MACE-MPA-0+D3(BJ) (machine-learned potential) predicts that a (110)-oriented ZnSe surface (6.1 Å film) has a surface energy of 0.6 J/m2. Measurements on the (110) surface of ZnSe (F-43m) find a surface energy of 0.6 J/m² ((110) face, fracture energy, fracture experiments).
SCAN predicts that B1 PbS has a theoretical smallest direct gap of 0.714 eV. In the lab, it shows a smallest direct gap of 0.41 eV (rocksalt, 300 K).
MACE-MPA-0 (machine-learned potential) predicts that monoclinic K6Cl5Br in P2/m has a formation energy of -2.0 eV/atom.
PBE+D3(BJ) predicts that P replacing Te in trigonal Mo2SSe2Te in P3m1 (1 in 4) has a substitution energy of 0.2 eV.
PBE predicts that a (010)-oriented monoclinic InGa2Al2As5 surface in Cm (8.2 Å film) has a theoretical band gap of 1.2 eV.
LDA gives beta-Ga2O3 in C2/m a volume of 10 Å³/atom. In the lab, it shows a volume of 10.44 Å³/atom (273 K, diffraction).
PBE predicts that a thin (100)-oriented layer of AgCuAl (about 8 Å thick, with Ir for the outermost Ag) has a work function of 4.5 eV.
r2SCAN predicts that O replacing N (site 3 of 4) in rhombohedral Ti4VCN4 in R3m (25% O) has a density of states within about 0.4 eV of the Fermi level of 0.443 states/eV per atom, a spin polarisation near the Fermi level of 27.35 %, a net spin moment of the cell of 1.917 μB and a largest spin moment on one atom of 1.984 μB.
r2SCAN predicts that Sb replacing Sn in rhombohedral CdSnO3 in R32 (1 in 6) (remark: doubtful: it includes the strain energy of another functional's geometry) has a substitution energy of 1.2 eV.
MACE-MPA-0 (machine-learned potential) gives Hf3Rh3SiGe2 in P-6 a volume of 16 Å³/atom.
PBEsol gives a two-dimensional (2D) nanosheet of Hf2ZrSe2S4 a mean distance to the nearest neighbour of 2.553 Å, a height between the outermost atoms of 3.279 Å, a lattice constant a of 3.644 Å, a lattice constant b of 18.90 Å, a mean distance from Se to its 3 nearest neighbours of 2.668 Å and a mean distance from S to its 3 nearest neighbours of 2.532 Å.
r2SCAN gives the (100) surface of Ni2B in I4/mcm (5.0 Å film) a density of states within about 0.2 eV of the Fermi level of 0.594 states/eV per atom.
PBE predicts that a (010)-oriented orthorhombic In2AlP2Sb surface in Imm2 (10.6 Å film) has an ionization potential of 4.6 eV.
PBEsol predicts that neutral H at an interstitial site in rhombohedral Sc2Ni2SnTe in R3m (24-atom cell) has a largest shift of a host atom of 0.089 Å.
PBE gives a (001)-oriented rock-salt TaC surface in Fm-3m (17.9 Å film) a mean distance to the nearest neighbour of 2.202 Å, a distance between the film's outermost nuclei of 15.83 Å and a shortest distance between two atoms of 2.100 Å.
PBE+D3(BJ) gives a two-dimensional (2D) nanosheet of monoclinic YCBr in C2/m (1 layer) a work function of 4.5 eV.
r²SCAN+rVV10 gives a (10-10)-oriented hexagonal TaNb2N3 surface in P-62m (8.9 Å film) a work function of 4.1 eV.
LAK gives monoclinic AlIn2P2As in Cm a hole mass (harmonic mean over directions) of 0.321 m_e.
r2SCAN gives a (001) film of CaCl2 (about 10 Å thick, with Ba for the outermost Ca) a theoretical smallest direct gap of 4.920 eV.
r2SCAN gives monoclinic Mg2CdZnS2O2 in Pm an electron effective mass of 0.24 m_e.
PBEsol gives Nb replacing Re in tetragonal TaRe2 in I4/mmm (1 in 18) a lattice constant a of 3.151 Å, a lattice constant c of 9.439 Å, a mean distance from the doped site to its 8 nearest neighbours of 2.746 Å and a change in volume per atom of 0.555 %.
r²SCAN+D3(BJ) gives a two-dimensional (2D) nanosheet of rhombohedral ordered InTe0.5Se0.5 in R3m (1 layer) (remark: doubtful) an electron affinity of 4.0 eV.
PBEsol gives tetragonal ReSTe in I-4m2 a theoretical gap between filled and empty levels of 0.077 eV.
PBEsol gives a (100)-oriented monoclinic ordered Zr0.5Ti0.5O2 surface in C2/m (5.1 Å film) a surface energy of 1.2 J/m2.